Simulation summary

crystal, space group, lab value, method, shear modulus [GPa], Young's modulus [GPa]
Ba₂SrAgAsTe₂, P6₃/mmc, -, r²SCAN+rVV10, 25, 63
Cu₂P, Fm3̄m, -, r2SCAN, 50, 134
Ga2Se3, P61, Ga2Se3 (F-43m): Young's modulus 60.5 GPa (Berkovich nanoindentation), r2SCAN, 23, 56
Fe₂Co₂GaBi, P6̄, -, r2SCAN, 38, 96
Zr₃Ta₆C₇, P3̄1m, -, PBEsol, 134, 342
ThZnAsN, P6₃mc, -, r2SCAN, 53, 137
K2MoO4, Fd-3m, -, r2SCAN, 22, 57
NaLiTe, Pnma, -, r²SCAN+rVV10, 17, 43
Cs₂Mg₂PtTiSb₂O₁₂, P312, -, r2SCAN, 25, 66
Pd₁₇Se₁₅, Pm3̄m, -, LDA, 32, 89
CoNiSi2, P21, -, r2SCAN, 100, 262
BeAl₂SnN₄, I4̄2m, -, r2SCAN, 115, 285
Tc₂₃Ni₆Pd₁₅, Pm, -, r2SCAN, 98, 260
Ni₁₂Pt₁₂Si₂₂BAs, P1, -, r2SCAN, 83, 217
MnHAsO₄·H₂O, P2₁, -, r²SCAN+U+rVV10, 21, 54
BaCu₄Ag, Cmmm, -, r2SCAN, 23, 62
Ti₄NbN₅, I4/m, -, r2SCAN, 192, 475
Nb₂SnB₂, Immm, -, r2SCAN, 91, 229
AlSiCN, P3m1, -, r²SCAN+rVV10, 157, 380
Co2Mn4O11, P-1, -, r²SCAN+U, 138, 342
Ta₂O₅, I4₁/amd, "Ta2O5 (phase not stated): shear modulus 58 GPa (effective C44 of textured sputtered film, surface acoustic waves), Young's modulus 117 GPa (solid (dense) thin film)", r2SCAN, 63, 173
Pd₄Pt₂Au₃Bi, Imm2, -, r²SCAN+rVV10, 48, 131
Ni₂Cu₇Be₈Pb, P4/nmm, -, r2SCAN, 47, 121
Bi₂CdS₄, C2/m, -, r²SCAN+rVV10, 18, 47
Y₂Cu₁₅, R3̄m, -, r2SCAN, 36, 98
Sc₇O₆N₃, P3̄1m, -, r2SCAN, 102, 249
Sc2WO6, P-31m, -, r2SCAN, 121, 306
MgInF₅, C2/c, -, r2SCAN, 42, 109
Co₂TaAl, P4/mmm, -, r2SCAN, 107, 273
W₇Rh₂Ga, P4/mmm, -, r2SCAN, 125, 327
CuInHfS₃, Cmcm, -, r2SCAN, 25, 64
PtSiS, P2₁3, -, PBEsol, 89, 228